AlV6As in Pm-3 was studied in DFT-PBE, where its theoretical E_gap equals 0.0 eV.
Within DFT-HSE06, Ge2BiIn3Te8 in Pm is found to have a theoretical E_gap of 0.0 eV.
FeCoB2 in Pmn21 (+2% biaxial strain in the (001) plane) was studied in DFT-PBEsol, where its theoretical E_gap equals 0.0 eV.
Within HSE06@PBE, GaB5N5P in Amm2 is found to have a theoretical E_gap of 1.5 eV.
Experimentally, unstrained AlN (wurtzite, P63mc) has a band gap of 5.9 eV (300 K). Within B3LYP, wurtzite AlN (+0.5% biaxial strain in the (10-10) plane) is found to have a theoretical E_gap of 6.0 eV.
When SnZnLi2S4 (phase not stated) is measured, the band gap is 2.87 eV. Within HSE06@PBE, SnZnLi2S4 in Pmn21 is found to have a theoretical E_gap of 2.8 eV.
ReNbTe4 in P-6m2 was studied in r2SCAN+rVV10, where its theoretical E_gap equals 0.0 eV.
In experiments on AuTeI (P21/c), the optical gap is 0.9 eV (approximate value, spectral reflectance). AuTeI in P21/c was studied in HSE06@PBE, where its theoretical E_gap equals 1.5 eV.
Experiment gives Si0.5Ge0.5 (alloy, amorphous) an optical gap of 1.45 eV (film, hydrogenated a-Si,Ge:H, about 50 at.% Ge, glow discharge, Tauc plot). ordered Si0.5Ge0.5 in P63mc (+1.5% shear strain between [11-20] and [1-100]) was studied in PBE0@PBE, where its theoretical E_gap equals 1.3 eV.
VInSe4 in Cmmm (at 5 GPa) was studied in DFT (LDA), where its theoretical E_gap equals 0.0 eV.
In experiments on ScLaO3 (Pnma), the band gap is 6.0 eV (onset of optical conductivity). Within DFT-HSE06, ScLaO3 in P3m1 is found to have a theoretical E_gap of 5.1 eV.
Within GFN1-xTB (tight binding), GeC in P63/mmc (remark: doubtful: it relaxed to a cell whose proportions differ from the given one's by over 8%) is found to have a theoretical E_gap of 1.8 eV.
HfSnPb2O6 in P4/mmm (on the lattice of Pb2SnTiO6) was studied in DFT (LDA), where its theoretical E_gap equals 2.5 eV.
Within DFT-HSE06, Nb3AsP2 in C2 is found to have a theoretical E_gap of 0.0 eV.
MgZnSSe in P3m1 (+1.6% uniaxial strain along [0001]) was studied in PBEsol0, where its theoretical E_gap equals 3.6 eV.
Experiment gives unstrained Ta2O5 (phase not stated) a band gap of 3.9 eV. Ta2O5 in Pmmn (+0.5% biaxial strain in the (001) plane) was studied in DFT-PBE, where its theoretical E_gap equals 2.2 eV.
When Mg0.5Zn0.5 (oP4 (AuCd type), Pmma) at ambient pressure is measured, the band gap is 0 eV (a metal, no gap). Within DFT-r2SCAN, ordered Mg0.5Zn0.5 in Pm-3m (at 5 GPa) is found to have a theoretical E_gap of 0.0 eV.
AlBN2 in P-6m2 (at 4 GPa) was studied in GW (G0W0 from LDA), where its theoretical E_gap equals 3.3 eV.
Sn2SbNbO6 in Pmm2 was studied in DFT-HSE06, where its theoretical E_gap equals 0.0 eV.
NiCoSi4 in C2/m (+3% uniaxial strain along [001], other dimensions held) was studied in DFT-PBEsol, where its theoretical E_gap equals 0.0 eV.
SnZrSr2O6 in Fm-3m was studied in mBJ, where its theoretical E_gap equals 5.7 eV.
Within DFT-r2SCAN, Ti2NbZrSi4 in Pmm2 (at 10 GPa) is found to have a theoretical E_gap of 0.0 eV.
HfSi2C3 in P63mc was studied in DFT-PBE, where its theoretical E_gap equals 1.0 eV.
HfGeO4 in P-4m2 was studied in GW (G0W0 from PBE), where its theoretical E_gap equals 2.0 eV.
AlIn3NSb3 in Pmm2 (+1% biaxial strain in the (001) plane) was studied in AM05, where its theoretical E_gap equals 0.0 eV.
Within DFT-HSE06, GaSc5N6 in Amm2 is found to have a theoretical E_gap of 1.8 eV.
ordered Ga0.5Sc0.5N in P-6m2 was studied in DFT-PBE, where its theoretical E_gap equals 0.3 eV.
Measurements on SiC (P63mc) find a band gap of 3.2 eV (4H, indirect). 4H-SiC was studied in SCAN, where its theoretical E_gap equals 2.6 eV.
In the lab, unstrained Nb0.1Ti0.9 (alloy) shows a band gap of 0 eV (a metal, no gap). Within DFT-PBEsol, Ti9Nb in P-6m2 (-1.5% uniaxial strain along [0001]) is found to have a theoretical E_gap of 0.0 eV.
ScGa5N6 in P3m1 was studied in r2SCAN0, where its theoretical E_gap equals 4.0 eV.
SnCuAg2 in P21/m (+1% biaxial strain in the (001) plane) was studied in DFT-PBE, where its theoretical E_gap equals 0.0 eV.
Within mBJ, CdZnF4 in Cmmm is found to have a theoretical E_gap of 6.1 eV.